When tungsten disulphide (WS$_{2}$) (P6$_{3}$/mmc, no. 194) (uniaxial [11$\bar{2}$0] strain of -1%) is calculated with PET-OMAD-S+D3(BJ) (machine-learned potential), the volume per atom is 16.4 Å³/atom. Experimentally, unstrained WS2 (P63/mmc) has a volume of 17.68 Å³/atom (diffraction).

We ran GGA-PBEsol on Zn5SeTe4 (R3m) and found that its calculated direct band gap is 0.678 eV.

We ran GGA-PBE on Mg3Al2N4 (C2/c) (+2% biaxial strain in the (100) plane) and found that its hole effective mass (harmonic mean over directions) is 0.694 m0, its E$_{strain}$ is 6.111 meV per atom and its mean in-plane stress (negative in compression) is 4.349 GPa.

When tetramanganese nitride (Mn$_{4}$N) (Pm$\bar{3}$m, no. 221) ((111) biaxial strain, ε = +2.4%) is calculated with r²SCAN (remark: doubtful: it includes the strain energy of another functional's geometry), the E$_{strain}$ is -62.78 meV per atom.

We ran revPBE on cubic strontium fluoride (Fm$\bar{3}$m, no. 225) and found that its softest optical mode frequency at q = 0 (negative if unstable) is 178.2 cm^-1.

When InAu$_{3}$ (Fm$\bar{3}$m, no. 225) is calculated with PET-MAD-S 1.6 (machine-learned potential), the formation energy from the elements is -0.08 eV atom⁻¹.

We ran MACE-MPA-0 (machine-learned potential) on HfSnO$_{4}$ (Cmmm, no. 65) and found that its G$_{VRH}$ is 92.77 GPa and its Young's modulus E in the Hill approximation is 238.8 GPa.

We ran r²SCAN on ZrGeSi$_{2}$O$_{8}$ (P3m1, no. 156) and found that its density ρ is 2.329 g cm⁻³, its average nearest-neighbor distance is 1.673 Å, its unit cell dimension a is 5.468 Å, its lattice constant c is 9.584 Å and its mean bond length between the Zr site and its 4 nearest neighbours is 1.917 Å.

When Sr$_{2}$GeSi$_{2}$O$_{8}$ (P4bm, no. 100) is calculated with SevenNet-l3i5 (machine-learned potential), the formation energy from the elements is -2.64 eV atom⁻¹.

When GaAl4BN6 (P3m1) is calculated with HSE, the calculated direct band gap is 4.794 eV.

When ordered Si$_{0.5}$Ge$_{0.5}$ (Ama2, no. 40) is calculated with Tersoff (force field), the volume per atom is 21.3 Å³/atom.

When aluminum (Al) (Im$\bar{3}$m, no. 229) is calculated with GGA-PBE, the near-Fermi-level density of states (DOS, window half-width ≈ 0.2 eV) is 0.422 states/eV per atom and the average Fermi velocity is 16.10 10⁵ m/s.

We ran MACE-MPA-0 (machine-learned potential) on ordered Sn$_{0.0625}$Si$_{0.25}$Ge$_{0.6875}$ (Pm, no. 6) and found that its formation energy from the elements is 0.03 eV atom⁻¹.

When PdCoNi$_{2}$ (F$\bar{4}$3m, no. 216) is calculated with GGA-PBEsol, the near-Fermi-level density of states (DOS, window half-width ≈ 0.2 eV) is 1.393 states/eV per atom, the average Fermi velocity is 2.118 10⁵ m/s, the spin polarisation near the Fermi level is -77.10 % and the highest spin magnetic moment among all atomic sites is 2.018 μB.

When an atomically thin sheet of Hf$_{3}$S$_{5}$Se (biaxial strain ε$_{∥}$ = -0.75%) is calculated with PET-OMAD-S+D3(BJ) (machine-learned potential) (remark: without LO-TO splitting), the highest Γ-point phonon frequency is 321 cm^-1.

We ran Stillinger-Weber (force field) on ordered ZnS$_{0.875}$Te$_{0.125}$ (P3m1, no. 156) (uniaxial [11$\bar{2}$0] strain of +2.4%) and found that its E$_{strain}$ is 4.323 meV per atom and its uniaxial tensile stress (negative in compression) is 2.764 GPa.

We ran GGA-PBEsol on LaIr3Ge2 (P6/mmm) and found that its volume per atom is 17.4 Å³/atom.

We ran PET-OMAD-S (machine-learned potential) on GeSi8C (Imm2) (+3.38% shear strain between [010] and [100]) and found that its E$_{strain}$ is 2.655 meV per atom and its shear stress is 1.374 GPa.

When Fe$_{2}$AgF$_{6}$ (P4$_{2}$nm, no. 102) is calculated with PBE+U, the unit cell dimension a is 5.045 Å and the lattice constant c is 9.874 Å.

We ran r²SCAN+rVV10 on ordered MnS$_{0.5}$Te$_{0.5}$ (Cm, no. 8) (remark: doubtful: it includes the strain energy of another functional's geometry) and found that its formation energy from the elements is -0.75 eV atom⁻¹.

When Na$_{3}$LiZn$_{2}$S$_{4}$ (Imm2, no. 44) (uniaxial [100] strain of +1.6%) is calculated with LAK, the calculated direct band gap is 2.454 eV.

We ran GGA-PBEsol on 21R-silicon carbide ((10$\bar{1}$0) biaxial strain, ε = -0.8%) and found that its hole effective mass (harmonic mean over directions) is 0.639 m0, its E$_{strain}$ is 2.329 meV per atom and its mean in-plane stress (negative in compression) is -4.491 GPa. Experimentally, unstrained SiC (α, P63mc) has a hole mass of 1 m_e (weighted average).

When CdMnTe$_{2}$ (R3m, no. 160) is calculated with GGA-PBE (remark: not the ground state), the unit cell dimension a is 4.599 Å, the lattice constant c is 22.29 Å, the density ρ is 5.155 g cm⁻³, the average nearest-neighbor distance is 2.771 Å and the shortest interatomic distance involving Cd is 2.851 Å.

We ran PBEsol+D3(BJ) on CaCd$_{2}$Sb$_{2}$ (P$\bar{3}$m1, no. 164) and found that its calculated E$_{gap}$ is 0.27 eV.

When rock-salt germanium carbide (Fm$\bar{3}$m, no. 225) is calculated with CHGNet 0.3.0 (machine-learned potential), the incompressibility is 286 GPa.

When CdZnS2 (P-3m1) is calculated with rev-vdW-DF2, the CBM effective mass is 0.24 m0.

We ran optB88-vdW on HfSSe (P3m1) and found that its elastic stiffness c33 is 42.16 GPa, its elastic stiffness c44 is 11.21 GPa and its Poisson's ratio ν$_{H}$ in the Hill approximation is 0.229.

When TiPtSi$_{4}$ (Amm2, no. 38) is calculated with r²SCAN, the volume per atom is 14.2 Å³/atom.

When zinc-blende gallium(III) nitride is calculated with LDA, the calculated direct band gap is 1.772 eV. As measured, it has a band gap of 3.3 eV (cubic).

When V$_{6}$PtPd (Pm$\bar{3}$, no. 200) ((001) biaxial strain, ε = -1.5%) is calculated with MACE-MPA-0 (machine-learned potential), the volume per atom is 13.6 Å³/atom.

When Sc$_{3}$Zn$_{2}$InO$_{8}$ (Cm, no. 8) ((010) biaxial strain, ε = +0.5%) is calculated with GGA-PBE, the volume per atom is 12.9 Å³/atom.

When an atomically thin sheet of WMoS$_{2}$Se$_{2}$ (biaxial strain ε$_{∥}$ = +1.6%) is calculated with r²SCAN+rVV10 (remark: doubtful), the E$_{vac}$ − E$_{CBM}$ is 4.08 eV.